First-principles data

Calculations on lead selenide (Pb₃Se₄) (P2) with r2SCAN+rVV10 yield a volume of 28.7 Å³/atom.
Calculations on LiAgGeO2 (P1) with r²SCAN yield a density of 6.43 g/cm³ and an energy above competing phases of 45 meV/atom.
Calculations on sodium copper oxide (Na₂CuO₂) (Immm) with r2SCAN+U yield a density of 3.62 g/cm³.
Calculations on W₃Co₂Al intermetallic (P4/mmm) with r²SCAN yield a formation energy of 0.03 eV/atom.
Calculations on barium chromium telluride (BaCr₂Te₄) (P1̄) with r2SCAN+rVV10 (remark: the magnetic order is undecided) yield a largest atomic moment of 3.18 μB, a magnetisation of 0.31 T and a lead of parallel spins over the best other order of 0.0 meV per magnetic atom.
Calculations on Na3Mg3Hf7TaN14 (R3) with r²SCAN yield a computed least direct gap of 1.79 eV.
With the RPA on a reaction (on r2SCAN's orbitals), we obtain for C40 NbGe₂ (reaction: uptake_N2) an energy given off on taking up N2 by the RPA of 2.61 eV per molecule.
With r²SCAN, we obtain for zirconium tantalum niobium nitride (Zr₄TaNbN₆) (R3m) a formation energy of -1.69 eV/atom.
With r²SCAN, we obtain for Ca(ClO₄)₂ (P3̄) a magnetic moment of 0.00 μB/atom.
Calculations on BiSb2Se5 (C2/m) with r2SCAN+rVV10 yield a magnetic moment of 0.00 μB/atom.
Calculations on cobalt manganese selenide (CoMnSe₃) (Pmn2₁) with r2SCAN+rVV10 (remark: the magnetic order is undecided) yield a magnetic moment of 0.00 μB/atom.
With r²SCAN, we obtain for Ni₂Pd₂Cu intermetallic (I4/mmm) a volume of 12.6 Å³/atom.
With r²SCAN, we obtain for LiCu3Al4Te8 (P-4) a shear modulus of 24 GPa and a Young's modulus of 61 GPa.
With r²SCAN, we obtain for barium strontium gallium selenide (BaSrGa₂Se₅) (Pbca) a formation energy of -1.49 eV/atom.
Calculations on FeZrO4 (P4/mmm) with r2SCAN+U yield a volume of 10.4 Å³/atom.
Calculations on indium niobium fluoride (InNbF₈) (P2₁2₁2) with r2SCAN+rVV10 yield a volume of 13.7 Å³/atom.
With r²SCAN, we obtain for tantalum niobium oxide (Ta₂NbO₈) (P1̄) a density of 6.61 g/cm³, an energy above competing phases of 41 meV/atom and a cohesive energy of 6.94 eV/atom.
With r²SCAN, we obtain for Ti₄Ta₃Mn intermetallic (Im3̄m) a density of 9.61 g/cm³, an energy above competing phases of 128 meV/atom, a cohesive energy of 5.64 eV/atom and a states at Fermi level of 1.26 per eV per atom.
Calculations on CaNiPd₂ intermetallic (P4/mmm) with GGA-PBEsol yield a computed band gap of 0.00 eV.
Calculations on AuSn₂SiAs₃ (Pc) with r2SCAN+rVV10 yield a density of 7.15 g/cm³, an energy above competing phases of 96 meV/atom, a cohesive energy of 3.56 eV/atom and a states at Fermi level of 0.18 per eV per atom.
With r2SCAN+U, we obtain for nickel zirconium oxide (NiZr₂O₅) (C2/c) a formation energy of -3.14 eV/atom.
Calculations on manganese fluoride (Mn₃F₈) (P2₁/c) with r2SCAN+U yield a shear modulus of 22 GPa and a Young's modulus of 55 GPa.
Calculations on magnesium manganese technetium oxide (MgMnTc₂O₆) (R3) with r2SCAN+U yield a shear modulus of 57 GPa and a Young's modulus of 154 GPa.
With r²SCAN, we obtain for TiIr3 (R-3m) a volume of 14.5 Å³/atom. In experiments on TiIr3 (Pm-3m), the volume is 14.21 Å³/atom (diffraction).
With HSE, we obtain for calcium iodide (CaI₂) (P4₂/mnm) a computed least direct gap of 4.46 eV.
Calculations on SiB₂O₅ (P2₁) with HSE yield a computed band gap of 8.05 eV.
With r²SCAN, we obtain for Nb3V2Te4 (C2/m) a volume of 23.4 Å³/atom.
With r²SCAN, we obtain for yttrium niobium oxide (YNbO₄) (P2/c) a volume of 12.2 Å³/atom. Experimentally, YNbO4 (C2/c) has a volume of 12.22 Å³/atom (diffraction).
Calculations on ScTi₄Co₃Pd₁₂ intermetallic (R3m) with r²SCAN yield a volume of 14.4 Å³/atom.
With r²SCAN, we obtain for lanthanum nickel oxide (La₂NiO₅) (P2₁/c) a volume of 12.4 Å³/atom.
With r2SCAN+rVV10, we obtain for KSbTeO6 (P312) a volume of 15.5 Å³/atom.
With HSE, we obtain for Rb₂KNaTc₂O₃(PO₄)₂ (R3) a computed band gap of 3.01 eV.